PET-OMAD-S+D3(BJ) (machine-learned potential) run on Ga3AlPAs3 [Amm2] finished: average volume per atom = 21.5 A^3/atom
LDA run on tetragonal TlF [P4/nmm] finished: average volume per atom = 18.8 A^3/atom [experiment: volume 21.91 Å³/atom (diffraction)]
LDA run on cubic ZnPtHfMg [F-43m], +1.5% biaxial strain in the (001) plane finished: average volume per atom = 16.2 A^3/atom
vdW-DF3-opt2 run on tetragonal TaGe2 [P4/nmm] finished: average volume per atom = 16.9 A^3/atom [experiment: TaGe2 (P6222): volume 15.79 Å³/atom (diffraction)]
GAM run on tetragonal SnPb3SeTe3 [P4/mmm], +1% biaxial strain in the (001) plane finished: average volume per atom = 37.3 A^3/atom
PBEsol run on orthorhombic ZnMg2Te3 [Cmc2_1] finished: average volume per atom = 31.5 A^3/atom
r2SCAN-L run on In2SSe2 [Cm] finished: average volume per atom = 28.8 A^3/atom
r2SCAN+D3(BJ) run on orthorhombic K3F2Br [Immm] finished: average volume per atom = 24.6 A^3/atom
HSE06 run on cubic SiC2N4 [Pn-3m] finished: average volume per atom = 20.9 A^3/atom
SCAN run on cubic ZnIr7 [Fm-3m] finished: average volume per atom = 13.5 A^3/atom
PET-MAD-S 1.6 (machine-learned potential) run on tetragonal AlAuS2 [I-42d] finished: average volume per atom = 20.9 A^3/atom
r2SCAN run on Pd5Mn [Cmmm] finished: average volume per atom = 14.9 A^3/atom